formula	symmetry	experimental value	method	volume per atom [Å³ per atom]
Sc2Mg2Se5	P-3m1, trigonal	-	r²SCAN+rVV10	25.7
TaScSr4O8	Cmmm, orthorhombic	-	DFT (r2SCAN)	14.7
Bi4O5S	P2_1, monoclinic	-	r²SCAN+rVV10	17.8
AuScTe3	C2/m	-	r²SCAN+rVV10	29.8
BiSi2O4	C2, monoclinic	-	r²SCAN+rVV10	16.4
Sn2OS3	P-3m1, trigonal	-	r²SCAN+rVV10	20.1
Te4S2	C2/m, monoclinic	-	r²SCAN+rVV10	31.7
MoW2N6	P-62m, hexagonal	-	DFT (r2SCAN)	9.5
ZrYAsS5	P2_1, monoclinic	-	r²SCAN+rVV10	20.6
Zn2GeN2	Pc, monoclinic	-	DFT (r2SCAN)	13.3
CaSO4	P-6, hexagonal	CaSO4 (Cmcm): volume 12.63 Å³/atom (diffraction)	DFT (r2SCAN)	12.2
HfFeNiO5	P2_1/c, monoclinic	-	r²SCAN+U	11.0
CaFeSn(PO4)3	R3c	-	r²SCAN+U	13.2
BeMnCaAs2	P3m1, trigonal	-	DFT (r2SCAN)	19.7
Ni2NbO5	Pbcn	-	hybrid DFT (HSE06)	10.5
Nb8Ge	Fmmm, orthorhombic	-	DFT (r2SCAN)	17.7